First-principles data

| compound | space group | system | functional | remark | result | lab value |
|---|---|---|---|---|---|---|
| rhombohedral CdSnPSb | R3m, No. 160 | - | PET-OMAD-S (machine-learned potential) | without LO-TO splitting | maximum zone-center phonon frequency (no LO-TO splitting) 273 cm⁻¹ | - |
| NiTe | - | ultrathin sheet | DFT (LDA) | - | electron work function 4.57 eV | - |
| Sr2FeOsO6 | P4/mmm | P4/mmm order with 67% unlike pairs | DFT-PBE | - | volume 12.4 Å³/atom | - |
| tetragonal ordered PbHf0.5Ti0.5O3 | P4/mmm, No. 123 | - | revPBE | doubtful | orientationally averaged effective hole mass (harmonic average) 1.742 mₑ | - |
| YBa2Cu3O7 | Pmmm | - | DFT (r2SCAN) | - | volume 13.2 Å³/atom | volume = 13.33 Å³/atom (diffraction) |
| tetragonal IrAl2 | P4/mmm, No. 123 | +0.5% strain applied along the [110] axis | DFT-PBEsol | - | near-Fermi-level density of states (DOS, window half-width ≈ 0.2 eV) 0.326 states/eV per atom; mean carrier speed at the Fermi energy 8.375 10⁵ m/s; E(ε) − E(0) 0.136 meV/atom; tension-positive uniaxial stress 0.541 GPa | - |
| monoclinic ordered Si3.5Ge1.5C2 | Cm, No. 8 | +3% strain applied along the [001] axis | PBE+D3 | - | volume 14.4 Å³/atom | - |
| orthorhombic tridymite (SiO2) | C222_1, No. 20 | +1% strain applied along the [100] axis | non-SCC DFTB (tight binding) | - | E(ε) − E(0) 0.195 meV/atom; tension-positive uniaxial stress 0.448 GPa | - |